- hexagonal Ag$_6$InSb (space group P-6m2): M06-SX calculated band gap 0.00 eV
- orthorhombic TaRuN$_2$ (space group Pmma): r2SCAN calculated band gap 0.00 eV
- KAuC2 (space group P42/mmc): HSEsol calculated band gap 2.89 eV
- rhombohedral NaAg$_2$GaCl$_6$ (space group R3): HSE06 calculated band gap 3.62 eV
- half-Heusler TiPtGe (space group F-43m): r²SCAN0 calculated band gap 2.47 eV
- monoclinic Ba$_4$Y$_3$LuO$_{10}$ (space group Cm), -3% biaxial strain in the (010) plane, other dimensions held: DSH+SOC calculated band gap 5.53 eV
- Zr2SnGeO8 (space group Cmmm): GW (G0W0 from r²SCAN) calculated band gap 3.55 eV
- Pb2BiInS5 (space group Cmc21), on the lattice of Ba2BiInS5: r2SCAN calculated band gap 1.65 eV
- tetragonal Hf$_2$Sn (space group I4/mcm): vdW-DF-C09 calculated band gap 0.00 eV
- rhombohedral Cd$_2$Zn$_2$SSe$_3$ (space group R3m): evGW0@r²SCAN calculated band gap 1.77 eV
- rhombohedral Ca$_2$LaTaO$_6$ (space group R-3), at 5 GPa: DD-RSH-CAM+SOC calculated band gap 6.69 eV
- kesterite Cu2ZnGeS4 (space group I-4): optB88-vdW+U calculated band gap 1.25 eV [observed: band gap 2.07 eV (300 K, optical transmission)]